DFT results

In experiments on bulk Sb2SeTe2 (R-3m), the band gap is 0.34 eV (296 K, optical transmission). At the PBE+D3(BJ) level, a 2D sheet of tetradymite-type Sb2SeTe2 (thickness of 3 layers) shows a calculated band gap of 0.2 eV.

At the DFT-PBEsol level, a neutral Zr vacancy in cubic ZrBaO3 (35-site supercell) shows a mean outward shift of the defect site's first shell of neighbours of 0.120 Å and a largest shift of a host atom of 0.273 Å.

At the PBE+D3(BJ) level, a sheet of SnPtS2Se2 (space group P2/m) (1 layer) shows an energy of formation of -0.3 eV/atom.

Experimentally, bulk ZrSi (B27, Pnma) has a band gap of 0 eV (metallic, no gap). According to DFT-PBEsol, the (100) surface of alpha-ZrSi (space group Pnma) (7.0 Å film) has a calculated band gap of 0.0 eV.

According to MACE-MPA-0+D3(BJ) (machine-learned potential), a 2D sheet of monoclinic InSe (thickness of 4 layers) has a cleavage energy of 0.5 J/m2.

At the vdW-DF level, orthorhombic PdPtSi2 (space group Pmn2_1) shows a density of states within about 0.2 eV of the Fermi level of 0.260 states/eV per atom.

According to DFT-PBE, a neutral N vacancy in spinel Ge3N4 (28-atom cell, N-rich growth conditions) (remark: doubtful: it includes the strain energy of another functional's geometry) has a defect formation energy of 2.2 eV.

According to DFT-PBEsol, PtPdGeSi (space group Pmn21) has an energy of formation of -0.6 eV/atom.

According to PET-MAD-S 1.6 (machine-learned potential), cubic ordered Al0.75In0.25N (space group Pm-3m) has an energy of formation of -0.9 eV/atom.

At the DFT-r2SCAN level, monoclinic CdZnHg3SeTe4 (space group Cm) shows a volume of 33 Å³/atom.

At the DFT-PBE level, a β1-ZnNi(110) slab (film thickness 3.8 Å) (remark: doubtful) shows a density of states within about 0.2 eV of the Fermi level of 0.530 states/eV per atom.

Experiment gives SnF4 (I4/mmm) a = 4.048, c = 7.93 Å (SnF4 type). According to r2SCAN+D3(BJ), tetragonal SnF4 (space group I4/mmm) (remark: doubtful) has a lattice constant c of 7.767 Å.

According to WC, a monoclinic BiSbSeTe2(010) slab (space group Cm) (film thickness 8.5 Å) has an electron affinity of 3.9 eV.

According to PBE+D3, a rhombohedral ordered In0.2Al0.8P(11-20) slab (space group R3m) (film thickness 7.8 Å) has an ionization energy of 5.7 eV.

According to DFT-PBEsol, hexagonal Mg4AsBr4Cl (space group P-6) has an energy of formation of -1.3 eV/atom.

According to PET-OMat-S (machine-learned potential), a neutral Br vacancy in trigonal GeBrI (space group P3m1) (supercell size: 27 atoms, reference: pure elements) (remark: doubtful: it includes the strain energy of another functional's geometry) has a defect formation energy of 2.4 eV.

In the lab, TiSi2 (Fddd) shows a formation enthalpy of -160 kJ/mol, or -0.554 eV/atom (mass spectrometry). At the DFT-PBE level, C54 TiSi2 (space group Fddd) shows an energy of formation of -0.6 eV/atom.

According to PBE+D3(BJ), trigonal MoWSe3S (space group P3m1) has a volume of 19 Å³/atom.

At the DFT-PBEsol level, pyrite PdSe2 shows a density of states within about 0.4 eV of the Fermi level of 0.565 states/eV per atom.

At the HSE06@PBE level, Bi replacing Ge (site 2 of 2) in monoclinic ordered Ge0.75Si0.25O2 (space group C2) (x_Bi = 16.7%) shows a calculated widest gap near the Fermi level of 3.158 eV, a calculated gap between filled and empty levels of 1.558 eV, a net spin moment of the cell of 1 μB and a largest spin moment on one atom of 0.185 μB.

At the DFT-PBE level, the (010) surface of Bi3SbSeTe5 (space group Cm) (6.5 Å film) (remark: doubtful: the cell's symmetry or starting geometry may have kept it from a lower structure) shows a surface energy of 0.3 J/m2.

At the DFT-PBE level, rhombohedral TaVC2 (space group R-3m) shows a density of states within about 0.2 eV of the Fermi level of 0.416 states/eV per atom and a mean Fermi velocity of 4.843 10⁵ m/s.

At the DFT-r2SCAN level, a neutral Ti vacancy (site 2 of 2) in monoclinic NbTaTiC3 (space group Pm) (24-site supercell) shows a density of states within about 0.4 eV of the Fermi level of 0.244 states/eV per atom.

Measurements on bulk HfO2 (phase not stated) find a band gap of 6.0 eV. At the PW91 level, a tetragonal HfO2(100) slab (film thickness 16.2 Å) shows a calculated band gap of 3.7 eV.

At the DFT-PBEsol level, P replacing C (next to 6 Nb) in rhombohedral Nb3ZrC4 (space group R-3m) (1 out of 16) shows a density of states within about 0.4 eV of the Fermi level of 0.309 states/eV per atom.

In the lab, GeSe (orthorhombic (GeS-type, Pnma)) shows an ionisation energy of 5.47 eV (photoemission). At the DFT (LDA) level, a 2D sheet of α-GeSe (thickness of 4 layers) shows an ionization energy of 4.8 eV.

At the DFT-PBEsol level, As replacing S in rhombohedral Cr2S3 (space group R-3) (1 out of 18) shows a substitution energy of 1.5 eV.

At the PBE+rVV10L level, rhombohedral Sn3TiS4Se4 (space group R3m) (remark: doubtful: the gap is so narrow that the bands may be crossed or inverted) shows a calculated band gap of 0.1 eV.

At the PBE+D3(BJ) level, HfZrBr2Cl6 (space group P1) (remark: doubtful) shows a hole mass (harmonic mean over directions) of 2.304 m_e.

According to WC, the (0001) surface of corundum-type Ti2O3 (space group R-3c) (4.6 Å film) has a surface energy of 1.4 J/m2.

According to PET-OMat-S+D3(BJ) (machine-learned potential), monoclinic In3Al3As2PBi3 (space group Cm) has a volume of 30 Å³/atom.

At the DFT-PBE level, a neutral H interstitial in WMoO6 (space group Amm2) (32-atom cell, from the pure elements) (remark: doubtful: it includes the strain energy of another functional's geometry) shows a defect formation energy of 0.4 eV.